Calculated properties

DFT-PBEsol run on 3R-silver aluminate, (0001)-plane biaxial strain: +1.6% finished: volume = 11.3 Å³/atom; vs observed: unstrained AgAlO2 (P63/mmc): volume = 11.09 Å³/atom (diffraction)
PET-OMat-S (machine-learned potential) run on LiInS2 (lithium thioindate) (space group #115) finished: volume = 23.2 Å³/atom; vs observed: LiInS2 (Pna21): volume = 22.43 Å³/atom (diffraction)
DFT-HSE06 run on CuNbO3 (space group #12), (001) biaxial strain, ε_∥ = +2%, ε_⊥ = 0 (remark: without LO-TO splitting) finished: top optical phonon = 924 cm-1
DFT-PBEsol run on BaSrZn4 (space group P6/mmm) finished: resistivity times mean free path, ρλ (in the basal plane) = 11.33 10⁻¹⁶ Ω m², resistivity times mean free path, ρλ (along c) = 19.57 10⁻¹⁶ Ω m², Poisson's ratio (Hill average) = 0.377, longitudinal speed of sound in a polycrystal = 3.075 km/s, transverse speed of sound in a polycrystal = 1.368 km/s, elastic Debye temperature = 156.4 K
HISS run on MnNi5 (space group #65), [100], [010] shear strain component = +2.25% finished: theoretical band gap = 0.00 eV
DFT-HSE06 run on PdZn3 (space group I4/mmm) finished: volume = 14.3 Å³/atom
DFT-HSE06 run on Cd2HgMgS4 (space group #156) finished: theoretical smallest direct gap = 1.764 eV
PET-OMAD-S (machine-learned potential) run on hafnon (hafnium silicate) finished: mean lattice thermal conductivity at 300 K = 19.58 W/(m K), lattice thermal conductivity across the c axis at 300 K = 18.12 W/(m K), lattice thermal conductivity along the c axis at 300 K = 22.50 W/(m K), mean lattice thermal conductivity at 300 K with a single isotope of each element = 19.72 W/(m K); vs observed: thermal conductivity = 11 W/(m K) (polycrystal, 295 K)
SG4 run on CsCaI3 (cesium calcium iodide) (space group #63) finished: hole mass (harmonic mean over directions) = 0.969 m_e
PET-OMat-S (machine-learned potential) run on wurtzite aluminum nitride (space group #186), +0.5% [0001] uniaxial strain (remark: without LO-TO splitting) finished: top optical phonon = 704 cm-1; vs observed: AlN (F-43m): highest zone-centre phonon = 646 cm⁻¹ (film, infrared spectroscopic ellipsometry)
DFT-r2SCAN run on Ca2P (space group #141) finished: resistivity times mean free path, ρλ (along c) = 33.20 10⁻¹⁶ Ω m²
DFT-r2SCAN run on AgAuBaGeSn (space group #5) (remark: without LO-TO splitting) finished: top optical phonon = 166 cm-1
DFT-r2SCAN run on high-temperature hexagonal barium aluminate, +1.5% [1-100] uniaxial strain finished: volume = 15.0 Å³/atom; vs observed: unstrained BaAl2O4 (P6322): volume = 14.82 Å³/atom (diffraction)
DFT-HSE06 run on Be3Hg5S6Se2 (space group #156) finished: volume = 22.1 Å³/atom
DFT-r2SCAN run on RhSnTi (space group #194), same cell size and shape as TiRhGe finished: density of states within about 0.2 eV of the Fermi level = 0.582 states/eV per atom, Drude plasma energy (mean over directions) = 5.735 eV, Drude plasma energy (in the basal plane) = 4.041 eV, Drude plasma energy (along c) = 8.125 eV, resistivity times mean free path, ρλ (mean over directions) = 8.780 10⁻¹⁶ Ω m², resistivity times mean free path, ρλ (in the basal plane) = 17.64 10⁻¹⁶ Ω m²
DFT-r2SCAN run on Cd2P3Pb2Sb (space group #5), same cell size and shape as Cd2Sn2P3Sb finished: mean distance to the nearest neighbour = 2.572 Å, mean distance from the Pb site to its 4 nearest neighbours = 2.657 Å
mTASK run on GaIn3Sb4 (space group #25) (remark: doubtful: the gap is so narrow that the bands may be inverted) finished: hole mass (harmonic mean over directions) = 0.047 m_e
DFT-r2SCAN run on TlAlMo2O8 (thallium aluminum molybdate) (space group #164) (remark: doubtful: two programs disagree under PBEsol) finished: birefringence (extraordinary less ordinary index) = -0.057
DFT-PBEsol run on AgLaTe (space group #129), -1.5% [100] uniaxial strain finished: density of states within about 0.2 eV of the Fermi level = 0.263 states/eV per atom, energy relative to the unstrained cell = 0.757 meV/atom, uniaxial stress, positive in tension = -0.547 GPa
PET-OMat-S (machine-learned potential) run on Mg2ScZn (space group #99) finished: bulk modulus = 49 GPa
r2SCAN+D3(BJ) run on α-platinum dioxide (space group #186), (0001)-plane biaxial strain: -2% (remark: without LO-TO splitting) finished: top optical phonon = 620 cm-1; vs observed: unstrained PtO2 (α, P-3m1): highest zone-centre phonon = 560 cm⁻¹ (Eg, highest of Raman-active modes only, Raman scattering)
DFT-r2SCAN run on HfZrTi2N4 (space group Pmmm) finished: lattice constant a = 3.128 Å, lattice constant b = 4.413 Å, lattice constant c = 6.259 Å, density = 8.101 g/cm³, mean distance to the nearest neighbour = 2.194 Å
DFT-HSE06 run on Br5Rb2STa (space group #107) finished: volume = 34.1 Å³/atom
OFR2 run on Co4Ge4NbTa3 (space group #215) finished: energy of mixing from NbCoGe and TaCoGe in the F-43m structure = -0.315 meV/atom
DFT-r2SCAN run on As3Ga2In2Sb (space group #156), pressurized to 1.5 GPa finished: change in volume = -2.478 %
DFT-HSE06 run on Au5Cu (space group #189) finished: theoretical band gap = 0.00 eV
DFT-r2SCAN run on Na4BaP2 (space group R-3m) finished: mean lattice thermal conductivity at 300 K = 0.841 W/(m K), lattice thermal conductivity across the c axis at 300 K = 0.910 W/(m K), lattice thermal conductivity along the c axis at 300 K = 0.705 W/(m K), mean lattice thermal conductivity at 300 K with a single isotope of each element = 0.842 W/(m K)
MACE-MPA-0 (machine-learned potential) run on HfP4Sr2Zr (space group #10) finished: volume = 23.0 Å³/atom
DFT-PBEsol run on HfIrCu (space group Cmcm), -1.5% biaxial strain in the (010) plane (remark: without LO-TO splitting) finished: top optical phonon = 259 cm-1
DFT-PBEsol run on Si2CSn (space group Fmm2), +3% biaxial strain in the (010) plane, other dimensions held finished: energy relative to the unstrained cell = 23.17 meV/atom, mean in-plane stress, positive in tension = 6.333 GPa
PET-OMat-S (machine-learned potential) run on Co3Ga4Mn (space group #123) finished: lowest optical phonon at the zone centre (negative if imaginary) = 79.60 cm⁻¹
LDA (VWN) run on NiAs-type AuSn, +0.5% [11-20] uniaxial strain finished: density of states within about 0.2 eV of the Fermi level = 0.330 states/eV per atom, mean Fermi velocity = 11.35 10⁵ m/s